* trigonal discandium carbide in P$\bar{3}$m1, trigonal, Sb at the Sc position (SbSc), substituted fraction x = 1/18: rSCAN near-Fermi-level density of states (DOS, window half-width ≈ 0.4 eV) 0.703 states/eV per atom
* monoclinic ZrMo$_3$Hf$_2$Ta$_2$C$_4$N$_4$ in C2/m, monoclinic: DFT-PBEsol average volume per atom 10.9 Å3/atom
* rhombohedral ordered In$_{0.25}$Al$_{0.75}$P$_{0.75}$As$_{0.25}$ in R3m, rhombohedral: DFT-HSE06 calculated largest spacing between adjacent energy levels near the Fermi level 1.921 eV, calculated HOMO-LUMO gap 1.921 eV
* B2 PdIn, Hf at the In position (HfIn), substituted fraction x = 1/16: DFT-HSE06 near-Fermi-level density of states (DOS, window half-width ≈ 0.4 eV) 0.308 states/eV per atom
* orthorhombic ordered Ga$_{0.2}$Al$_{0.8}$P$_{0.8}$As$_{0.2}$ (010) in Imm2, orthorhombic, 9.7-Å-thick slab: DFT-HSE06 calculated bandgap 1.48 eV
* Cu5Al4 in I4/mmm, Pd substituting for Cu (next to 4 Al and 8 Cu), 1 in 15: DFT-HSE06 substitutional energy -1.66 eV
* trigonal KLiHgF$_6$ (11$\bar{2}$0) in P312, trigonal, 8.1-Å-thick slab: DFT-PBEsol surface energy γ 0.18 J/m^2
* Rh8Al in I4/mmm, neutral Rh vacancy (next to 1 Al and 11 Rh), 27-atom cell: HSEsol near-Fermi-level density of states (DOS, window half-width ≈ 0.4 eV) 1.000 states/eV per atom
* monoclinic Cu$_2$HgIn$_2$S$_5$ (010) in Cm, monoclinic, 7.9-Å-thick slab: DFT-r2SCAN CBM depth below vacuum 4.40 eV
* orthorhombic ordered Cs$_{0.25}$Rb$_{0.75}$CO in Amm2, orthorhombic: vdW-DF-C09 electron band mass 0.60 m₀
* cubic YAg$_2$In in Fm$\bar{3}$m, cubic: DFT-r2SCAN average volume per atom 21.0 Å3/atom; vs observed: volume = 20.66 Å³/atom (diffraction)
* monoclinic Sr$_2$In$_2$Bi$_2$As in C2/m, monoclinic, neutral vacancy on the In sublattice (VIn), 28-atom host supercell: DFT-r2SCAN greatest distance moved by any host atom 0.150 Å
* tetragonal Ni$_4$Cu$_3$Zn in I4/mmm, tetragonal, In at the Zn position (InZn), substituted fraction x = 1/4: optB86b-vdW near-Fermi-level density of states (DOS, window half-width ≈ 0.4 eV) 1.126 states/eV per atom
* monoclinic YBiCl$_6$ in C2, monoclinic, S at the Cl position (SCl) (site 2 of 3), substituted fraction x = 1/24: r²SCAN+D3(BJ) (remark: doubtful) maximum site-projected spin moment 0.751 μB
* tetragonal CaFeCoC$_2$ (100) in I$\bar{4}$m2, tetragonal, 6.8-Å-thick slab: DFT (LDA) (remark: doubtful: the gap is so narrow that the bands may be crossed or inverted) calculated bandgap 0.12 eV
* Pt3NiAl4 in P4/mmm, neutral Pt vacancy (8-fold site), 32-atom cell, from the pure elements: MACE-MPA-0 (machine-learned potential) (remark: doubtful: it relaxed to a cell whose proportions differ from the given one's by over 8%) E$_{form}$ 1.60 eV